First-principles data

YTh3 (Pm-3m), (111)-oriented surface, film thickness 5.7 Å by PBEsol -> E_vac − EF 3.60 eV
Ta2AsP (Imm2), (100) surface, 8.4 Å film by PBEsol -> E_vac − EF 4.80 eV
Ni (nickel), film with its surfaces parallel to the (0001) planes, thickness t ≈ 10 Å by r2SCAN -> E_vac − EF 4.92 eV
Li2PdGa (F-43m), (110)-oriented surface, film thickness 6.4 Å by PBEsol -> E_vac − EF 3.65 eV
TaS2 (tantalum disulphide), free-standing 2D crystal by r2SCAN -> E_vac − EF 6.06 eV
Hf2Ti2CN3 (R-3m), (11-20)-oriented surface, film thickness 4.7 Å by r2SCAN -> E_vac − EF 3.35 eV
NiAs-type VP (P63/mmc), (10-10) surface, 10.7 Å film by r2SCAN -> E_vac − EF 4.81 eV
Ni2GaAs (Pmc2_1), (010)-oriented surface, film thickness 17.4 Å by PBEsol -> E_vac − EF 4.36 eV
Pt2GeSi (P2_1/m), (010)-oriented surface, film thickness 3.7 Å by PBE -> E_vac − EF 4.83 eV
Y2Sc2Si3 (P-6m2), (11-20)-oriented surface, film thickness 11.8 Å by r2SCAN -> E_vac − EF 3.67 eV
Au2Ag, film with its surfaces parallel to the (0001) planes, film thickness ~14 Å, {111}-oriented with respect to the parent cubic axes, Pd in place of the outermost Au by LDA -> E_vac − EF 5.59 eV
hcp cobalt metal, (0001)-oriented surface, film thickness 18.1 Å by PW91 -> E_vac − EF 5.00 eV [expt.: work function = 5.1 eV (hcp, (0001) face, 300 K, photoemission)]
L11 PtCu (R-3m), (10-10)-oriented surface, film thickness 3.9 Å by PBE -> E_vac − EF 5.27 eV
VRuO4 (Cmmm), (010)-oriented surface, film thickness 13.3 Å by PBE -> E_vac − EF 6.19 eV
Sc3In2N5 (C2/m), (100)-oriented surface, film thickness 9.2 Å by LDA -> E_vac − EF 5.45 eV
hexagonal molybdenum monophosphide, (11-20)-oriented surface, film thickness 6.5 Å by LDA -> E_vac − EF 4.64 eV
WMoTe4 (Pmn2_1), free-standing 2D crystal, 1 monolayer by PBE+D3(BJ) -> E_vac − EF 4.39 eV
RuNiSi4 (P4/mmm), (101)-oriented surface, film thickness 12.8 Å by PBE -> E_vac − EF 4.97 eV
orthorhombic nickel monogermanide, (010)-oriented surface, film thickness 3.5 Å by PBEsol -> E_vac − EF 4.91 eV
TiPtSi2 (Pmn2_1), (100)-oriented surface, film thickness 4.0 Å by PBEsol -> E_vac − EF 4.63 eV
Fe4SeTe3 (Amm2), free-standing 2D crystal, 2-layer by PBE+D3(BJ) (remark: doubtful) -> E_vac − EF 4.26 eV
α-zirconium, (10-11)-oriented surface, film thickness 12.1 Å by r2SCAN -> E_vac − EF 3.85 eV [expt.: Zr (P63/mmc): work function = 3.9 eV (thermionic emission)]
NiAs-type NiTe (P63/mmc), (11-20) surface, 7.9 Å film by PBEsol -> E_vac − EF 4.62 eV
RuIrGe2 (Pmn21), (010) surface, 5.9 Å film by PBE -> E_vac − EF 4.96 eV